Computed values

Calculations on 10H-zinc sulphide (ε_biax = +3% in the (10-10) plane) with DFT-PBE yield a CBM effective mass of 0.16 m₀. Experiment gives unstrained ZnS (phase not stated) an electron mass of 0.28 m_e (300 K).
With DFT (r2SCAN), we obtain for MgCdZn2O4 in Pmm2 (ε_biax = -2% in the (100) plane) a CBM effective mass of 0.22 m₀.
Calculations on SnGeS3Se in P1 ((001) plane strained biaxially by +3%, remaining dimensions unchanged) with rSCAN yield a CBM effective mass of 0.42 m₀.
With DFT-PBE, we obtain for CdZnSi2O6 in R3 (+3% strain along [1-100], no Poisson relaxation) a CBM effective mass of 0.31 m₀.
With DFT-PBE, we obtain for Tl9Sb2AsS9 in P3m1 ((11-20) plane strained biaxially by +3%, remaining dimensions unchanged) (remark: doubtful) a CBM effective mass of 0.46 m₀.
Calculations on gallium arsenide (ε_biax = -2% in the (001) plane) with DFT (LDA) yield a CBM effective mass of 0.04 m₀. In the lab, unstrained GaAs (zincblende, F-43m) shows an electron mass of 0.07 m_e.
Calculations on K4CuAgP2 in C2/m (ε_biax = +0.5% in the (100) plane) with DFT-PBE yield a CBM effective mass of 0.39 m₀.
Calculations on Y2HfGeO7 in Cm (at 5 GPa) with r2SCAN+rVV10 yield a CBM effective mass of 0.60 m₀.
Calculations on WMoSSe3 in P3m1 (ε_biax = -1.5% in the (0001) plane) with GFN1-xTB (tight binding) yield a CBM effective mass of 0.71 m₀.
With DFT (LDA), we obtain for In3ScO6 in R-3 (R-3 order with 50% unlike pairs) a CBM effective mass of 0.24 m₀.
Calculations on sapphire (aluminum oxide) ((0001) plane strained biaxially by -3.6%, remaining dimensions unchanged) with DFT-PBEsol yield a CBM effective mass of 0.41 m₀.
With PBE+D3(BJ), we obtain for Mo4S3Se5 in Pm (+1% uniaxial strain along [100]) (remark: doubtful) a CBM effective mass of 0.57 m₀.
With DFT-PBE, we obtain for Li2TaNbO6 in R3 (+3% uniaxial strain along [1-100]) a CBM effective mass of 0.92 m₀.
With r2SCAN+D4, we obtain for Li3SI in R3 a CBM effective mass of 0.35 m₀.
With GFN1-xTB (tight binding), we obtain for 3C-silicon carbide (ε_biax = +1.5% in the (001) plane) a CBM effective mass of 0.44 m₀. As measured, unstrained SiC (zincblende, F-43m) has an electron mass of 0.31 m_e.
Calculations on CuAsF4 in R-3m (constrained to the CuSbF4 lattice) with TPSS yield a CBM effective mass of 1.27 m₀.
Calculations on IGZO in R3m (ε_biax = -0.75% in the (0001) plane) with DFT (r2SCAN) yield a CBM effective mass of 0.23 m₀. In the lab, unstrained InGaZnO4 (amorphous) shows an electron mass of 0.34 m_e.
With DFT (r2SCAN), we obtain for Pb3Hg2Se5 in C2/m (remark: doubtful: the gap is so narrow that the bands may be inverted) a CBM effective mass of 0.23 m₀.
Calculations on InBN2 in P3m1 with MS2 yield a CBM effective mass of 0.17 m₀.
Calculations on gallium phosphide in R-3m (ε_biax = -0.8% in the (10-10) plane) with DFT-PBE (remark: doubtful) yield a CBM effective mass of 0.28 m₀. When unstrained GaP (zincblende, F-43m) is measured, the electron mass is 0.35 m_e (X minimum).
Calculations on Mg3ZnS4 in C2/m (-2.4% biaxial strain in the (010) plane) with LAK (remark: doubtful) yield a CBM effective mass of 0.36 m₀.
With DFT-PBEsol, we obtain for Sr2ScTaO6 in P4/mmm (remark: doubtful) a CBM effective mass of 0.43 m₀.
With LDA (VWN), we obtain for 3R-molybdenum diselenide in R3m a CBM effective mass of 0.54 m₀. In the lab, MoSe2 (1H monolayer, P63/mmc) shows an electron mass of 0.8 m_e (monolayer, temperature dependence of Shubnikov-de Haas oscillation amplitude).
Calculations on CdHfCl6 in R-3m with rev-vdW-DF2 yield a CBM effective mass of 1.29 m₀.
Calculations on Sr2MgGe2O7 melilite (+1% axial strain in the [001] direction) with DFT (r2SCAN) yield a CBM effective mass of 0.42 m₀.
Calculations on La2MoO6 in P-31m with DFT-PBEsol yield a CBM effective mass of 0.82 m₀.
With DFT (r2SCAN), we obtain for t-zirconium dioxide (2.5 GPa) a CBM effective mass of 0.82 m₀.
With SCAN, we obtain for Hf2ZrO6 in P-3m1 a CBM effective mass of 1.06 m₀.
With DFT-PBE, we obtain for Ba4MgZr5O15 in Cmmm a CBM effective mass of 0.83 m₀.
Calculations on YF3 in Pm-3m with DFT-PBE yield a CBM effective mass of 0.66 m₀.
With DFT (LDA), we obtain for InGaO3 in R-3 (at 16 GPa) a CBM effective mass of 0.22 m₀.
Calculations on Sc2InAlO6 in R3 (ε_biax = -2% in the (0001) plane) with DFT-PBE yield a CBM effective mass of 0.47 m₀.